DFT results

Si3Ge4 (C2/m) (at 1 GPa) was studied in PET-OMat-S (machine-learned potential), where its volume equals 21.9 Å3/atom.
PtZnF₆ (R3̄, No. 148) was studied in SevenNet-0 (machine-learned potential), where its volume equals 13.3 Å3/atom. As measured, it has a volume of 12.37 Å³/atom (diffraction).
Within r2SCAN+rVV10, AsSb2Se4 (R-3m) is found to have a volume of 25.5 Å3/atom.
Within SCAN, TiAlLiSe₄ (I4̄, No. 82) is found to have a volume of 25.9 Å3/atom.
LaPdCuZn (R3m) (-1% biaxial strain in the (0001) plane) was studied in DFT (PBEsol), where its volume equals 19.2 Å3/atom.
B2 MnRh was studied in MACE-MPA-0 (machine-learned potential) (remark: not the ground state; doubtful: the cell's symmetry or starting geometry may have kept it from a lower structure), where its volume equals 14.2 Å3/atom. Experimentally, it has a volume of 14.10 Å³/atom (diffraction).
Al₄Ag₃ (R3̄m, No. 166) was studied in PET-OMAD-S (machine-learned potential), where its volume equals 16.2 Å3/atom.
Within rVV10, C₈H₈ClNO₆ (P1̄, No. 2) (under 4 GPa pressure) is found to have a volume of 8.5 Å3/atom. Experiment gives C8H8ClNO6 (P-1) at ambient pressure a volume of 10.37 Å³/atom (223 K, diffraction).
Within optB88-vdW, B2 GaRu is found to have a volume of 14.1 Å3/atom. In the lab, GaRu (Pm-3m) shows a volume of 13.64 Å³/atom (diffraction).
Within hybrid DFT (HSE06), WSi2 (Pnma) (-1.6% biaxial strain in the (001) plane) is found to have a volume of 13.7 Å3/atom. As measured, unstrained WSi2 (I4/mmm) has a volume of 13.48 Å³/atom (diffraction).
Within MACE-MPA-0 (machine-learned potential), Cr₂Ti₂CN₃ (Cmm2, No. 35) is found to have a volume of 9.0 Å3/atom.
WMoPAs3 (Cm) was studied in PET-OMat-S (machine-learned potential), where its volume equals 16.6 Å3/atom.
C10HgMn2O10 (P-1) (at 3 GPa) was studied in optPBE-vdW, where its volume equals 13.6 Å3/atom. Experiment gives C10HgMn2O10 (P-1) at ambient pressure a volume of 16.19 Å³/atom (diffraction).
Within PET-MAD-S 1.6+D3(BJ) (machine-learned potential), PbMg₃SrN₄ (P1, No. 1) (P1 ordered phase, 46% dissimilar pairs) is found to have a volume of 14.6 Å3/atom.
TaAs (I4₁md, No. 109) was studied in DFT (LDA), where its volume equals 16.7 Å3/atom.
Within DFT (r2SCAN), ZnCuO₂ (P3m1, No. 156) (+2% uniaxial deformation along [11̄00]) is found to have a volume of 11.6 Å3/atom.
Sn₃Hg₃S₂Te₄ (P4mm, No. 99) was studied in DFT (PBEsol), where its volume equals 27.0 Å3/atom.
Hg₂MgS₃ (Cm, No. 8) (ordered, space group Cm) was studied in PET-OMAD-S (machine-learned potential), where its volume equals 24.3 Å3/atom.
Within DFT (PBEsol), Mo₂W (P1̄, No. 2) (under 5 GPa pressure) is found to have a volume of 15.2 Å3/atom.
ZnCdNa₂F₆ (Fm3̄m, No. 225) was studied in DFT (PBEsol), where its volume equals 14.5 Å3/atom.
Within SevenNet-0 (machine-learned potential), AgKF₃ (Pm3̄m, No. 221) is found to have a volume of 16.9 Å3/atom. As measured, AgKF3 (Cmmm) has a volume of 16.10 Å³/atom (diffraction).
Mg₄SSe₃ (Amm2, No. 38) (+1.2% isotropic strain within the (001) plane) was studied in DFT (PBEsol), where its volume equals 25.3 Å3/atom.
PtFeAs₆ (C2/m, No. 12) was studied in PET-OMat-S (machine-learned potential), where its volume equals 19.0 Å3/atom.
In₂Au₃Pd₂ (C2/m, No. 12) was studied in hybrid DFT (HSE06), where its volume equals 17.7 Å3/atom.